Computed values

| Compound | Space group | System | Theory | Remark | Computed bandgap [eV] | expt. |
|---|---|---|---|---|---|---|
| NbW2 | Cmmm | (010) surface, 4.5 Å film | PBE | - | 0.0 | - |
| CoCuGeSi | Pmc21 | - | PBEsol | - | 0.0 | - |
| ZrGeTe4 | Cmc21 | (110) surface, 7.7 Å film | HSE06@PBE | - | 1.2 | ZrGeTe4 (Cmc21): optical gap = 0.5 eV (roughly, an indirect gap, at room temperature, from a Tauc plot, on bulk flakes) |
| monoclinic ordered BiSb<sub>0.5</sub>As<sub>1.5</sub> | #8 | - | PBE | - | 0.0 | - |
| monoclinic TiS<sub>3</sub> (titanium trisulphide) | #11 | sheet, 2 layers | HSE06 | - | 1.1 | bulk TiS3 (P21/m): band gap = 1.0 eV |
| BiInI2Br4 | P1 | - | PBE0@PBE | - | 3.5 | - |
| tetragonal Cs<sub>2</sub>CdPbBr<sub>6</sub> | #123 | - | PBEsol | - | 1.2 | - |
| cubic ordered Al<sub>0.25</sub>In<sub>0.75</sub>N | #215 | - | r2SCAN | - | 0.9 | - |
| sphalerite-type cadmium(II) selenide | - | (110) face, 8.6 Å film | HSE06@PBE | - | 2.2 | bulk CdSe (sphalerite, F-43m): band gap = 1.7 eV (300 K, direct) |
| orthorhombic TiCuAl<sub>4</sub> | #38 | (010) face, 7.9 Å film | PBE | - | 0.0 | - |
| tetragonal KGaF<sub>4</sub> (potassium tetrafluorogallate) | #119 | (100) face, 7.4 Å film | HSE06 | doubtful: the result may owe much to the strain of another method's geometry | 7.4 | - |
| orthorhombic palladium monosilicide | - | (001) face, 6.2 Å film | PBE | - | 0.0 | bulk PdSi (B31, Pnma): band gap = 0 eV (a metal, no gap) |
| monoclinic FeCu<sub>4</sub>Al<sub>5</sub> | #12 | - | PBEsol | - | 0.0 | - |
| As<sub>3</sub>Sb<sub>3</sub>Se<sub>4</sub>Te<sub>5</sub> | - | sheet | HSE06 | - | 0.9 | - |
| elemental silicon-XII | - | - | HSE06 | - | 0.2 | Si (phase not stated): band gap = 1.12 eV (indirect, intrinsic) |
| tetragonal HfTi<sub>2</sub>N<sub>3</sub> | #139 | (110) face, 6.5 Å film | r²SCAN+rVV10 | - | 0.0 | - |